Calculated properties

DFT (r2SCAN) run on cadmium(II) selenide [Fm-3m], (001) biaxial strain, ε = +1% finished: mean atomic volume = 23.3 Å³ per atom [expt.: unstrained CdSe (P63mc): volume 28.05 Å³/atom (diffraction)]
PBE0-1/3+SOC run on Pb3Sn2SeTe4 [I4mm] finished: theoretical minimum direct band gap = 0.900 eV
hybrid DFT (HSE06) run on HfZr2Co3Zn3In3 [Imm2], (001) biaxial strain, ε = +1.5% (remark: doubtful: the gap is so narrow that the bands may be crossed or inverted) finished: theoretical minimum direct band gap = 0.386 eV
r2SCAN+rVV10 run on LiO2Cl [Cmcm], at 1 GPa finished: mean atomic volume = 12.9 Å³ per atom [expt.: LiO2Cl (P42/ncm) at ambient pressure: volume 14.35 Å³/atom (293 K, diffraction)]
DFT (r2SCAN) run on InNbO3 [R3m] finished: softest optical mode frequency at q = 0 (negative if unstable) = 85.74 cm⁻¹
mBEEF run on rock-salt cadmium(II) sulfide [Fm-3m], uniaxial [001] strain of +1.5% finished: mean atomic volume = 20.8 Å³ per atom [expt.: unstrained CdS (F-43m): volume 24.81 Å³/atom (diffraction)]
SCAN+rVV10 run on Cd5ZnSe2Te4 [P3m1] finished: mean atomic volume = 31.3 Å³ per atom
AM05 run on Y2InSc3O6 [C2/m] finished: theoretical band gap = 0.00 eV
WC run on K4InI3Br2 [C2/m] (remark: doubtful: it includes the strain energy of another functional's geometry) finished: ΔE_mix vs. I4/m K4InBr5 and I4/m K4InI5 = 7.013 meV atom⁻¹
DFT-PBEsol run on SrY3Si4 [Cm] finished: mean atomic volume = 22.2 Å³ per atom
DD-RSH-CAM run on Ba2MgSe2Cl2 [I4/mmm] finished: theoretical minimum direct band gap = 4.379 eV
DFT (r2SCAN) run on MgCu2SiSeTe3 [Cm] finished: hole effective mass (harmonic mean over directions) = 0.329 m_0
rMGGAC run on CaMgS2 [P4/mmm] finished: hole effective mass (harmonic mean over directions) = 0.572 m_0
TPSS run on MoIr3 [P63/mmc], +0.75% biaxial strain in the (0001) plane finished: density of electronic states g(E) within roughly 0.2 eV on either side of the Fermi level = 0.610 states/eV per atom
hybrid DFT (HSE06) run on ZnCd2HgS3Se [Pm] finished: mean atomic volume = 25.0 Å³ per atom
RS-DDH run on Au2SiSe3 [Cc] finished: theoretical minimum direct band gap = 2.041 eV
DFT (r2SCAN) run on Fe3GeAl2 [P4/mmm] (remark: doubtful: it relaxed to a cell whose proportions differ from the given one's by over 8%; without LO-TO splitting) finished: highest Γ-point phonon frequency = 368 cm⁻¹
r2SCAN+D3(BJ) run on MgHfSiO5 [Cc] finished: softest optical mode frequency at q = 0 (negative if unstable) = 87.70 cm⁻¹, orientationally averaged electronic relative permittivity εr,∞ = 3.187, n∞ (orientational average) = 1.785
BEEF-vdW run on V3PtN [Pm-3m] finished: E_form = -0.74 eV/atom
hybrid DFT (HSE06) run on LiTlZrF6 [P312], +3% biaxial strain in the (0001) plane finished: theoretical band gap = 6.82 eV
DFT (LDA) run on RbKH2I4 [I222] finished: CBM effective mass = 0.79 m_0
GW (G0W0@LDA) run on Cs3PS3 [R3m] finished: theoretical minimum direct band gap = 3.916 eV
MS0 run on AgCu2Sn2 [P-6m2], in the PdCu2Sn2 lattice finished: density of electronic states g(E) within roughly 0.2 eV on either side of the Fermi level = 0.357 states/eV per atom
DFT-PBEsol run on In2Ga3As4Bi [I-4m2] finished: incompressibility = 56 GPa